Within r²SCAN, Ta2WN3 [P-6m2] is found to have a density of 15.39 g cm⁻³, an average distance from each atom to its closest neighbor of 2.207 angstrom, an a of 2.917 angstrom, a unit-cell edge length c of 8.609 angstrom and a ⟨d⟩ from the W site to its 6 NNs of 2.193 angstrom. PdAuCu6 [Fm-3m] was studied in GGA-PBEsol, where its density equals 11.36 g cm⁻³, its average distance from each atom to its closest neighbor equals 2.605 angstrom, its a equals 7.369 angstrom, its average distance from Au to its 12 nearest neighbors equals 2.605 angstrom and its average distance from Pd to its 12 nearest neighbors equals 2.605 angstrom. Within GGA-PBEsol, RuTl2 [Fddd] is found to have a density of 13.92 g cm⁻³, an average distance from each atom to its closest neighbor of 2.757 angstrom, an a of 5.758 angstrom, a lattice constant b of 9.160 angstrom, a unit-cell edge length c of 9.224 angstrom and a ⟨d⟩ from the Tl site to its 10 NNs of 3.075 angstrom. CaAlSiH [P3m1] was studied in GGA-PBEsol, where its density equals 2.387 g cm⁻³, its average distance from each atom to its closest neighbor equals 2.088 angstrom, its a equals 4.121 angstrom, its unit-cell edge length c equals 4.547 angstrom and its ⟨d⟩ from the Ca site to its 3 NNs equals 2.400 angstrom. In the lab, it shows a = 4.133, c = 4.761 Å (powder). Within r²SCAN, Cs2RbBiCl6 [Fm-3m] is found to have a density of 3.330 g cm⁻³, an average distance from each atom to its closest neighbor of 3.015 angstrom, an a of 11.55 angstrom and a ⟨d⟩ from the Rb site to its 6 NNs of 3.077 angstrom. Within GGA-PBEsol, NbTi2C3 [P-3m1] is found to have a density of 6.045 g cm⁻³, an average distance from each atom to its closest neighbor of 2.168 angstrom, an a of 3.080 angstrom, a unit-cell edge length c of 7.513 angstrom and a ⟨d⟩ from the Nb site to its 6 NNs of 2.200 angstrom. Within GGA-PBEsol, BaMg2BiAs [C2/m] is found to have a density of 5.256 g cm⁻³, an average distance from each atom to its closest neighbor of 2.891 angstrom, an a of 17.70 angstrom, a lattice constant b of 4.648 angstrom, a unit-cell edge length c of 8.081 angstrom and an angle between the a and c axes of the conventional cell of 116.7 degrees. LiAg [P4/nmm] (4 + 4 superlattice) was studied in GGA-PBEsol, where its density equals 5.519 g cm⁻³, its average distance from each atom to its closest neighbor equals 2.761 angstrom, its a equals 3.315 angstrom, its unit-cell edge length c equals 12.57 angstrom, its average distance from Li to its 12 nearest neighbors equals 2.994 angstrom and its average distance from Ag to its 12 nearest neighbors equals 2.900 angstrom. Experimentally, LiAg (CsCl type, Pm-3m) has a density of 5.99 g/cm³.